According to DFT-PBEsol, CuGeSb [P2$_{1}$3] has a density of states within about 0.4 eV of the Fermi level of 0.461 states/eV per atom. At the HSE12s level, Ti$_{3}$Pt$_{3}$GeSi$_{2}$ [Imm2] shows a hole mass (harmonic mean over directions) of 0.612 m_e, a shear modulus (Hill average) of 80.11 GPa, a Young's modulus (Hill average) of 210.2 GPa, a Poisson's ratio (Hill average) of 0.312, a longitudinal speed of sound in a polycrystal of 5.579 km/s and a transverse speed of sound in a polycrystal of 2.918 km/s. According to RS-DDH, the hafnium zirconium carbide HfZr$_{2}$C$_{3}$ [P3m1] (+1.6% isotropic strain within the (0001) plane) has a theoretical band gap of 0.74 eV. At the HISS level, Ag$_{2}$CS$_{3}$ [P2$_{1}$/m] shows a theoretical smallest direct gap of 1.547 eV. Experimentally, unstrained ZnTe (F-43m) has a band gap of 2.26 eV. At the DFT-PBEsol level, the zinc telluride ZnTe [F$\bar{4}$3m] (+6.75% shear, axes [001] and [110]) shows a theoretical smallest direct gap of 0.986 eV. At the SevenNet-l3i5 (machine-learned potential) level, Bi$_{4}$S$_{3}$O$_{4}$ [Amm2] (remark: without LO-TO splitting) shows a highest zone-center phonon frequency of 469 cm-1. At the PET-OMAD-S (machine-learned potential) level, CdSnSTe [Pmm2] (in the CdHgSTe lattice) (remark: without LO-TO splitting) shows a highest zone-center phonon frequency of 287 cm-1. According to DFT-HSE06, the zirconium niobium gallium carbide ZrNbGaC [P$\bar{6}$m2] has a lowest optical phonon at the zone centre (negative if imaginary) of 78.43 cm⁻¹. At the r2SCAN+D3(BJ) level, YSbSe$_{4}$ [P$\bar{1}$] (pressure: 0.5 GPa) shows a lattice constant a of 7.051 Å, a lattice constant b of 7.102 Å, a lattice constant c of 7.036 Å, a density of 5.116 g/cm³, a mean distance to the nearest neighbour of 2.548 Å and a mean distance from the Sb site to its 4 nearest neighbours of 2.494 Å. At the DFT-r2SCAN level, the nickel boride Ni$_{2}$B [I4/mcm] (-2% isotropic strain within the (001) plane) (remark: without LO-TO splitting) shows a highest zone-center phonon frequency of 530 cm-1. At the DFT-r2SCAN level, BaCaZnAg intermetallic [Amm2] shows an electron-phonon coupling constant λ of 0.351 and an electrons' mean free path at 300 K of 6.699 nm. At the HISS+SOC level, Zr$_{2}$CO [R$\bar{3}$m] (under uniaxial strain of +1% in the [0001] direction, other dimensions fixed) shows a theoretical band gap of 0.00 eV.